formula & symmetry & system & experiment & method & remark & result \\
\hline
Mn3Pt & Pm-3m, cubic & - & ordered moment = 3 μB (for Mn, give or take 0.3, at 77 K, by neutron diffraction, on a powder) & DFT-HSE06 & - & D(E) averaged from about 0.2 eV below to about 0.2 eV above EF 0.218 states/eV per atom; spin polarisation in the vicinity of the Fermi level -6.29 %; maximum local spin moment 3.806 μB \\
AsAuGe & P3m1, trigonal & - & - & PET-OMat-S (machine-learned potential) & doubtful: it relaxed to a cell whose proportions differ from the given one's by over 8% & minimum optical phonon frequency ω_min at the Γ point (imaginary modes negative) 107.1 cm-1 \\
CSi2SrTa2 & P4/mmm, tetragonal & - & - & SOGGA11 & - & ΔEf -0.5 eV per atom \\
Be4HgSTe4 & R3m, rhombohedral & - & - & DFT-PBEsol & - & Debye temperature derived from elastic moduli 266.3 K \\
Mg3O6Y2 & R3m, rhombohedral & - & - & GAM & doubtful & electron effective mass m* 0.51 m₀ \\
HfScW4 & F-43m, cubic & - & - & DFT-PBEsol & - & ρ(300 K) 17 μΩ·cm \\
TiPtCu2 & Cmcm & - & - & DFT-PBEsol & - & ρ(300 K) 62 μΩ·cm \\
BaBr6Ir & R-3m, rhombohedral & - & - & DFT-PBEsol & - & single-crystal elastic constant C33 68.11 GPa; single-crystal elastic constant C44 19.87 GPa; Poisson's ratio (Voigt–Reuss–Hill average) 0.329; longitudinal wave speed cL in a polycrystal 2.554 km/s; transverse wave speed cT in a polycrystalline solid 1.289 km/s; Debye temperature derived from elastic moduli 140.3 K \\
BiI4Sb3Te4 & P3m1, trigonal & - & - & DFT (LDA) & - & electron effective mass m* 0.87 m₀ \\
CaAuC2 & Amm2 & on the lattice of CaNiC2 & - & vdW-DF3-opt1 & - & D(E) averaged from about 0.2 eV below to about 0.2 eV above EF 0.184 states/eV per atom; average Fermi velocity 5.719 10⁵ m/s \\
HfLi3NaS4 & P-43m, cubic & - & - & AM05 & - & average volume per atom 25 Å3/atom \\
CHfMo & Fmmm, orthorhombic & - & - & DFT-HSE06 & - & theoretical band gap 0.0 eV \\
Al3GaP3Sb & Cm, monoclinic & - & - & DFT-HSE06 & - & average volume per atom 22 Å3/atom \\
NiO & R-3m, rhombohedral & -3% uniaxial strain along [1-100] & unstrained NiO (R-3m): band gap = 4.0 eV (powder, O K-edge x-ray emission and absorption) & r2SCANh & doubtful: the step to a band edge, which was taken from another method's bands, may not hold here & theoretical band gap 4.0 eV \\
N2TeZr2 & P6_3/mmc, hexagonal & +2% biaxial strain in the (0001) plane & - & r2SCAN+rVV10 & - & D(E) averaged from about 0.2 eV below to about 0.2 eV above EF 0.066 states/eV per atom; E(ε) − E(0) 11.45 meV atom⁻¹; mean in-plane normal stress in the tension-positive convention 5.305 GPa \\
Cu2HfZr & P4mm, tetragonal & - & - & DFT-HSE06 & - & Debye temperature derived from elastic moduli 314.9 K \\